DFT results

[r2SCAN+D3(BJ)] RhNbSe2Te2 (No. 6): cell length a = 6.142 Å, unit-cell edge length b = 3.671 Å, lattice parameter c = 6.380 Å, density ρ = 7.032 g cm⁻³, mean NN distance = 2.578 Å, angle between the a and c axes of the conventional cell = 91.28 °
[PBEsol] MnPtAl (P63/mmc), (11-20) surface, 6.4 Å film: net magnetic moment μ = 1.2 μ_B/atom
[HSE06] AgAlGeSe4 (No. 82): calculated maximum gap around the Fermi energy = 2.380 eV, calculated energy separation between the highest filled and lowest empty states = 2.380 eV; vs experiment: AgAlGeSe4 (phase not stated): band gap = 2.02 eV
[r2SCAN] Mg6Pd5Sn(010) surface (No. 71), film thickness 10.0 Å: electron work function = 3.3 eV
[PBEsol] Au (Fm-3m), Rh substituting for Au, 1 in 27 (remark: doubtful): density of electronic states g(E) within roughly 0.4 eV on either side of the Fermi level = 0.304 states/eV per atom
[rVV10] Sn3S4Se2 (No. 146), freestanding sheet, 1-layer slab: formation energy per atom = -0.3 eV/atom
[PBEsol] SrRuAlO6 (P312): density of electronic states g(E) within roughly 0.2 eV on either side of the Fermi level = 0.430 states/eV per atom, spin polarisation of the electronic states near the Fermi level = 43.70 %, Voigt–Reuss–Hill shear modulus = 39.77 GPa, polycrystalline Young's modulus (Hill) = 105.4 GPa, elastic constant C11 = 205.2 GPa, elastic constant C12 = 105.2 GPa
[LDA] Sc2IrInO8 (Cmmm), neutral Ir-on-Sc antisite, 24-atom cell: density of electronic states g(E) within roughly 0.4 eV on either side of the Fermi level = 0.494 states/eV per atom
[r2SCAN+rVV10] CdSnGeO5 (C2/c), neutral O vacancy (site 1 of 3), 32-atom cell, from the pure elements: formation energy = 4.0 eV
[r2SCAN+D3(BJ)] PtS2Cl2 (No. 12): calculated energy gap = 0.9 eV
[mBEEF] Sr2V2O7 (C2/m): calculated direct band gap = 3.950 eV; vs experiment: Sr2V2O7 (P-1): band gap = 2.97 eV (powder, UV-visible absorption edge)
[PBE0] Zn2SeTe (No. 156), neutral Te(Se) defect, 36 atoms per supercell: calculated maximum gap around the Fermi energy = 2.295 eV, calculated energy separation between the highest filled and lowest empty states = 2.295 eV; vs experiment: undoped ZnSe0.5Te0.5 (alloy, F-43m): band gap = 2.12 eV